Simulation summary

formula  symmetry  system  theory  remark  result  expt.
intermetallic RuRh  C2  12 GPa  PBE  -  calculated band gap 0.0 eV  -
zirconium aluminum niobium nitride ZrAl$_{4}$Nb$_{3}$N$_{8}$  R3m  10 GPa  CHGNet 0.3.0 (machine-learned potential)  -  average volume per atom 9 Å3/atom  -
Hf$_{2}$S$_{2}$Se$_{4}$Zr  -  atomically thin sheet, uniaxial ΔL/L$_{0}$ = +2.25% along the in-plane direction orthogonal to a shortest lattice vector  r²SCAN+rVV10  -  harmonic mean of the directional hole effective masses 0.226 mₑ  -
iron indium sulfide FeIn$_{2}$S$_{4}$  Fd-3m  -  PET-OMat-S (machine-learned potential)  -  G$_{H}$ 29.94 GPa; Hill Young's modulus E$_{H}$ 78.44 GPa; c$_{11}$ 95.13 GPa; c$_{12}$ 55.64 GPa; c$_{44}$ 39.58 GPa; Poisson's ratio (Voigt–Reuss–Hill average) 0.310  -
KLaO$_{6}$TiZr  P2/m  3 GPa  HSE06  -  calculated band gap 3.6 eV  -
lanthanum lutetium niobium oxide LaLuNb$_{2}$O$_{8}$  I-4  -  PBE  -  average volume per atom 13 Å3/atom  -
intermetallic Ir$_{2}$CoAl$_{3}$  C2/m  -  r²SCAN  -  calculated band gap 0.0 eV  -
platinum iridium silicide PtIrSi$_{2}$  Pmn2$_{1}$  biaxial ε$_{∥}$ = +1%, (001) plane  PBEsol  -  DOS near E$_{F}$ (about ±0.2 eV) 0.134 states/eV per atom; energy difference ΔE with respect to the unstrained lattice 3.274 meV per atom; direction-averaged in-plane stress σ$_{ip}$ (positive for tension) 3.646 GPa  -
hafnium tungsten molybdenum nitride HfW$_{3}$Mo$_{2}$N$_{6}$  P-3m1  4 GPa  SevenNet-0 (machine-learned potential)  -  average volume per atom 10 Å3/atom  -
magnesium cadmium tin selenide Mg$_{2}$CdSn$_{5}$Se$_{8}$  Pm  -  r²SCAN  -  harmonic mean of the directional hole effective masses 1.014 mₑ  -
cubic O$_{3}$PbZr  Pm-3m  -  SevenNet-0 (machine-learned potential)  -  heat of formation -2.4 eV atom⁻¹  -
GeN$_{4}$Si$_{2}$  Cc  biaxial ε$_{∥}$ = -1.5%, (001) plane  PBEsol  -  average volume per atom 10 Å3/atom  -
GeHfS$_{8}$Zr$_{2}$  Pmm2  -  SCAN  -  DOS near E$_{F}$ (about ±0.4 eV) 0.342 states/eV per atom  -
Ge$_{2}$HfO$_{8}$Zr  I-4  (001) biaxial strain, ε$_{∥}$ = +1.5%, ε$_{⊥}$ = 0  PBEsol  doubtful  harmonic mean of the directional hole effective masses 5.036 mₑ  -
B$_{6}$N$_{5}$P  P31m  -  PBEsol  -  harmonic mean of the directional hole effective masses 0.663 mₑ  -
intermetallic Mg$_{3}$Tm  Pm-3m  -  LDA  -  net magnetic moment μ 0.3 Bohr magnetons per atom  -
GdTaO4  P2/c  +4.5% biaxial strain in the (100) plane  PBEsol  -  average volume per atom 13 Å3/atom  unstrained GdTaO4 (P2/c): volume 12.61 Å³/atom (diffraction)
yttrium scandium indium nitride Y$_{2}$ScInN$_{4}$  R3m  (0001) biaxial strain, ε$_{∥}$ = -4.5%, ε$_{⊥}$ = 0  PET-MAD-S 1.6 (machine-learned potential)  -  energy difference ΔE with respect to the unstrained lattice 78.22 meV per atom; direction-averaged in-plane stress σ$_{ip}$ (positive for tension) -23.02 GPa  -
Sr2MnO4  I4/mmm  +3.38% shear strain between [100] and [001]  SevenNet-l3i5 (machine-learned potential)  -  energy difference ΔE with respect to the unstrained lattice 2.659 meV per atom; τ$_{shear}$ 1.882 GPa  -
Ga4PAs3  Fmm2  -  PBE  -  average volume per atom 23 Å3/atom  -
HfSeTe  -  atomically thin sheet  HSE06  doubtful  E$_{vac}$ − E$_{CBM}$ 5.1 eV  -
lead ruthenium tin oxide PbRu$_{2}$SnO$_{6}$  R3  -  LDA  -  crystal density 9.408 g/cc; mean nearest-neighbour (NN) spacing 2.059 angstrom; cell parameter a 5.642 angstrom; cell length c 11.98 angstrom; average distance from the Ru site to its 6 nearest neighbors 2.024 angstrom  -
BrPWZr  Pmm2  -  PET-OMAD-S (machine-learned potential)  without LO-TO splitting  top zone-centre optical mode 406 cm⁻¹  -
tungsten rhenium oxide WReO$_{6}$  P4/mmm  biaxial ε$_{∥}$ = -1.2%, (001) plane  PBE  -  DOS near E$_{F}$ (about ±0.2 eV) 0.166 states/eV per atom; energy difference ΔE with respect to the unstrained lattice 8.622 meV per atom; direction-averaged in-plane stress σ$_{ip}$ (positive for tension) -8.408 GPa  -
AsGaInP  R3m  biaxial ε$_{∥}$ = -1%, (0001) plane  PET-OMat-S (machine-learned potential)  -  energy difference ΔE with respect to the unstrained lattice 1.877 meV per atom; direction-averaged in-plane stress σ$_{ip}$ (positive for tension) -1.229 GPa  -
niobium hydride NbH$_{5}$  I4/m  -  r²SCAN  doubtful: it includes the strain energy of another functional's geometry  heat of formation 0.6 eV atom⁻¹  -
CaFCl  P4/nmm  -  PBE  -  average volume per atom 18 Å3/atom  volume 17.23 Å³/atom (diffraction)
intermetallic CaRh$_{2}$  Fd-3m  5 GPa  WC  -  DOS near E$_{F}$ (about ±0.2 eV) 1.028 states/eV per atom  -
intermetallic GdLaAg$_{4}$Sn$_{4}$  P4mm  biaxial ε$_{∥}$ = +1%, (110) plane  SevenNet-0 (machine-learned potential)  -  average volume per atom 25 Å3/atom  -
HgSSeZn  P3m1  biaxial ε$_{∥}$ = -1.5%, (0001) plane  PBE  -  ε$_{zz}$ (z normal to the (0001) plane) 1.101 %  -
InScSe3  P63/mmc  -  r²SCAN  doubtful: it includes the strain energy of another functional's geometry  heat of formation -1.2 eV atom⁻¹  -
BaMoO2S  P4/mmm  -  WC  -  DOS near E$_{F}$ (about ±0.2 eV) 0.450 states/eV per atom  -